HSE06 hybrid DFT gives Sn<sub>3</sub>SiO<sub>8</sub> [C2/m] a calculated minimum vertical band gap of 3.167 eV.

HSE06@PBE predicts that Cs<sub>2</sub>LiIrC<sub>6</sub>N<sub>6</sub> [Fm-3m] (+2.4% biaxial strain in the (001) plane) has a calculated minimum vertical band gap of 6.965 eV.

HSE06 hybrid DFT gives the titanium tin sulfide TiSnS<sub>4</sub> [P3m1] (at 2 GPa) a calculated minimum vertical band gap of 1.244 eV.

GGA-PBEsol predicts that the magnesium zinc oxide MgZn<sub>5</sub>O<sub>6</sub> [P3m1] (+2% biaxial strain in the (0001) plane, other dimensions held) has a calculated minimum vertical band gap of 0.892 eV.

GGA-PBE gives sodium nitrite [Imm2] (+2% uniaxial strain along [010], other dimensions held) a calculated minimum vertical band gap of 2.604 eV. In the lab, unstrained NaNO2 (Imm2) shows an optical gap of 3.14 eV (single crystal, 298 K, approximate, optical absorption edge).

r2SCAN meta-GGA gives GeSi<sub>7</sub>C<sub>8</sub> [P3m1] a calculated minimum vertical band gap of 3.689 eV.

vdW-DF2 gives a sheet of SnO2 (+2% uniaxial strain in its plane, at right angles to a shortest lattice vector) a calculated minimum vertical band gap of 2.105 eV.

GGA-PBEsol gives Sc<sub>2</sub>CS [P3m1] (-2.25% biaxial strain in the (0001) plane) a calculated minimum vertical band gap of 1.105 eV.

GGA-PBE gives A-type lanthanum sesquioxide a calculated minimum vertical band gap of 3.980 eV. Experiment gives La2O3 (C-form, Ia-3) an optical gap of 5.6 eV (film, onset of strong absorption, UV absorption edge).

HSEsol predicts that the barium tantalum oxide Ba<sub>4</sub>Ta<sub>2</sub>O<sub>9</sub> [P6<sub>3</sub>/m] (+1.2% biaxial strain in the (0001) plane) has a calculated minimum vertical band gap of 5.635 eV.

HSE06@PBE gives GeSi<sub>2</sub>N<sub>4</sub> [Pm] (-1% biaxial strain in the (100) plane) a calculated minimum vertical band gap of 5.454 eV.

GGA-PBEsol gives LuScSi2O7 [C2] a calculated minimum vertical band gap of 4.661 eV.

GGA-PBEsol gives Cd<sub>2</sub>Zn<sub>3</sub>Se<sub>3</sub>Te<sub>2</sub> [R3m] (remark: doubtful: the gap is so narrow that the bands may be crossed or inverted) a calculated minimum vertical band gap of 0.062 eV.

LAK gives the potassium lead tin oxide K<sub>2</sub>PbSnO<sub>3</sub> [C2] a calculated minimum vertical band gap of 1.529 eV.

rev-vdW-DF2 predicts that Ge<sub>2</sub>SSe [Pmn2<sub>1</sub>] has a calculated minimum vertical band gap of 1.071 eV. Experiment gives Ge2SSe (alloy, Pnma) a smallest direct gap of 1.38 eV (polarised absorption and photoreflectance).

DFT-LDA gives a two-dimensional (2D) nanosheet of gallium monotelluride (-1% biaxial strain in its plane) a calculated minimum vertical band gap of 1.937 eV.

HSE06@PBE gives InGaN2 [P3m1] (+0.75% biaxial strain in the (0001) plane) a calculated minimum vertical band gap of 1.461 eV. Experimentally, In0.5Ga0.5N (alloy, wurtzite, P63mc) has a band gap of 1.75 eV (film, 295 K, optical absorption).

HSE06@PBE gives the gallium aluminum arsenide GaAl<sub>2</sub>As<sub>3</sub> [Imm2] (+3% biaxial strain in the (001) plane) a calculated minimum vertical band gap of 1.688 eV.

HSE06 hybrid DFT gives a two-dimensional (2D) nanosheet of SnGeSe<sub>2</sub> (+1.5% biaxial strain in its plane) a calculated minimum vertical band gap of 1.785 eV.

HSE06@PBE gives Pb<sub>4</sub>SeTe<sub>3</sub> [C2/m] a calculated minimum vertical band gap of 1.008 eV.

DFT-LDA gives CdS [P63mc] a calculated minimum vertical band gap of 0.891 eV. When CdS (sphalerite, F-43m) is measured, the band gap is 2.42 eV (298 K).

r2SCAN meta-GGA predicts that GeSiO<sub>4</sub> [C222<sub>1</sub>] (+2% uniaxial strain along [001]) has a calculated minimum vertical band gap of 4.872 eV.

r2SCAN meta-GGA gives Ga<sub>2</sub>Al<sub>2</sub>SbAs<sub>3</sub> [Cm] a calculated minimum vertical band gap of 0.949 eV.

HSE06 hybrid DFT predicts that AgTlSe [Pnma] has a calculated minimum vertical band gap of 1.247 eV.

PBE0@PBE predicts that the cadmium beryllium telluride CdBe<sub>3</sub>Te<sub>4</sub> [Cm] has a calculated minimum vertical band gap of 3.269 eV.

HSE06@PBE gives AlBN<sub>2</sub> [Amm2] a calculated minimum vertical band gap of 4.423 eV.

GFN1-xTB (tight binding) predicts that GeSi7 [P-43m] (-2.25% biaxial strain in the (001) plane, other dimensions held) (remark: doubtful: the gap is so narrow that the bands may be crossed or inverted) has a calculated minimum vertical band gap of 0.130 eV.

GGA-PBEsol predicts that the yttrium scandium indium nitride Y<sub>6</sub>ScInN<sub>8</sub> [C2/m] has a calculated minimum vertical band gap of 0.670 eV.

HSEsol gives lanthanum copper oxysulfide [P4/nmm] (+1.5% uniaxial strain along [110]) a calculated minimum vertical band gap of 2.781 eV. Measurements on unstrained LaCuOS (ZrCuSiAs type, P4/nmm) find a band gap of 3.1 eV.

GW (G0W0@PBE) predicts that Al<sub>3</sub>PAs<sub>2</sub> [P3m1] (+1.5% shear strain between [11-20] and [0001]) has a calculated minimum vertical band gap of 2.642 eV.

PBE0@PBE gives lonsdaleite (C) [P63/mmc] (+0.8% biaxial strain in the (0001) plane) a calculated minimum vertical band gap of 6.825 eV. In the lab, unstrained C (diamond, Fd-3m) shows a smallest direct gap of 7.12 eV (single crystal, 133 K, reflectance).

PBE0@PBE gives Rb<sub>2</sub>AgPO<sub>4</sub> [P2<sub>1</sub>/m] (at 9 GPa) a calculated minimum vertical band gap of 5.292 eV.